Calculated properties

Within DFT (LDA), half-Heusler ScNiSb (F-43m) (+1.2% uniaxial strain along [001]) is found to have an atomic volume of 17.8 Å³/atom.

Within MACE-MPA-0 (machine-learned potential), MgZnO2 (R3m, #160) is found to have an atomic volume of 12.3 Å³/atom.

Ca3NTl (Pm-3m) was studied in DFT-PBE, where its atomic volume equals 24.3 Å³/atom.

fcc iridium (Fm-3m, #225) (-1.5% biaxial strain parallel to (001)) was studied in PET-OMat-S (machine-learned potential), where its atomic volume equals 14.3 Å³/atom. Experiment gives unstrained Ir (Fm-3m) a volume of 14.15 Å³/atom (diffraction).